orthorhombic Au3Pt2Y [Imm2] was studied in DFT-PBEsol (remark: without LO-TO splitting), where its top optical phonon equals 253 cm-1.

Within DFT-PBEsol, cubic Pb7Si [P-43m] (remark: without LO-TO splitting) is found to have a top optical phonon of 253 cm-1.

Within DFT-r2SCAN, Ta2Ru2CN [Pm] is found to have a phonon-limited resistivity at 300 K of 120.9 μΩ cm.

orthorhombic PbK2Sb2 [Ibam] was studied in HISS, where its mean electron mass equals 0.75 m_e.

Within MACE-MPA-0 (machine-learned potential), cubic WNb3 [Pm-3n] is found to have a highest zone-centre vibration of the computed cell of 276.1 cm⁻¹ and an energy of mixing from W and Nb in the Pm-3n structure of -87.28 meV/atom.

Within DFT-PBEsol, hexagonal CaBa2Cl6 [P-62m] (lattice parameters set to Ba2SrCl6 values) is found to have a static permittivity of 13.9.

Within r2SCAN+rVV10+SOC, triclinic YO2 [P-1] is found to have a calculated band gap of 0.00 eV.

Within SCAN+rVV10, rhombohedral LaH2Br [R-3m] is found to have a volume of 18.6 Å³/atom.

tetragonal Ta4Hf4Se3S [I4mm] was studied in rVV10, where its lowest optical phonon at the zone centre (negative if imaginary) equals 54.21 cm⁻¹.

Within DFT-PBEsol, KInS [P21/m] (+2% biaxial strain in the (001) plane) is found to have a lowest optical phonon at the zone centre (negative if imaginary) of 49.35 cm⁻¹, a mean electronic relative permittivity of 7.104 and a long-wavelength refractive index (mean over directions) of 2.665.

Within DFT-PBEsol, rhombohedral Ba2AsI [R-3m] is found to have a bulk modulus of 27 GPa.

Within r2SCAN+D3(BJ), hexagonal MoWS4 [P-6m2] (-3% [11-20] uniaxial strain, lateral dimensions fixed) is found to have an energy relative to the unstrained cell of 13.74 meV/atom and a uniaxial stress, positive in tension of -8.312 GPa.

Within SevenNet-l3i5 (machine-learned potential), hexagonal SnZnHf4N2 [P-6m2] is found to have a lowest optical phonon at the zone centre (negative if imaginary) of 43.62 cm⁻¹.

NaNbN2 [R-3m] was studied in HSE06@PBE, where its calculated smallest direct gap equals 2.637 eV.

monoclinic Hg4ZnMgSe4Te2 [Cm] (under 4 GPa pressure) was studied in DFT-r2SCAN, where its volume equals 27.6 Å³/atom.

Within MACE-MPA-0 (machine-learned potential), monoclinic BiCd2Ag3O6 [C2/m] ((010) biaxial strain, ε = -2%) is found to have an energy relative to the unstrained cell of 6.799 meV/atom and a mean in-plane stress, positive in tension of -3.281 GPa.

Within DFT-PBEsol, Mg2GeO4 [Imma] (at 16 GPa) (remark: without LO-TO splitting) is found to have a top optical phonon of 848 cm-1. As measured, Mg2GeO4 (Fd-3m) at ambient pressure has a highest zone-centre phonon of 777 cm⁻¹ (powder, Raman).

Within DFT-r2SCAN, rhombohedral Ga8P7As [R3m] is found to have a density of 4.291 g/cm³, a mean distance to the nearest neighbour of 2.364 Å, a lattice constant a of 3.873 Å, a lattice constant c of 75.91 Å and a mean distance from the Ga site to its 4 nearest neighbours of 2.372 Å.

Within DFT-r2SCAN, RuPSe [P21/c] (+1.5% biaxial strain in the (001) plane) is found to have a volume of 16.8 Å³/atom.

Within rVV10, FeTe [Fm-3m] (remark: not the ground state) is found to have a volume of 21.3 Å³/atom. As measured, FeTe (P63/mmc) has a volume of 17.67 Å³/atom (diffraction).

rhombohedral Al4Co [R-3m] was studied in DFT-r2SCAN, where its volume equals 14.4 Å³/atom.

ReVB2 [Amm2] was studied in PBEsol+DMFT, where its largest lasting moment of a d shell in the paramagnet equals 0.150 μB, its largest instantaneous moment of a d shell equals 1.765 μB and its mass enhancement of the quasiparticles equals 1.133.

AgGaGe5 [P4/mmm] was studied in DFT-HSE06, where its density of states within about 0.2 eV of the Fermi level equals 0.311 states/eV per atom, its shear modulus (Hill average) equals 10.93 GPa, its Young's modulus (Hill average) equals 31.14 GPa, its elastic constant C11 equals 86.52 GPa, its elastic constant C12 equals 57.07 GPa and its elastic constant C13 equals 62.93 GPa.

tetragonal NbTiY2Ge2 [P-4m2] (lattice parameters set to Sc2TiNbGe2 values) was studied in DFT-PBEsol, where its resistivity times mean free path, ρλ (in the basal plane) equals 13.17 10⁻¹⁶ Ω m² and its resistivity times mean free path, ρλ (along c) equals 30.64 10⁻¹⁶ Ω m².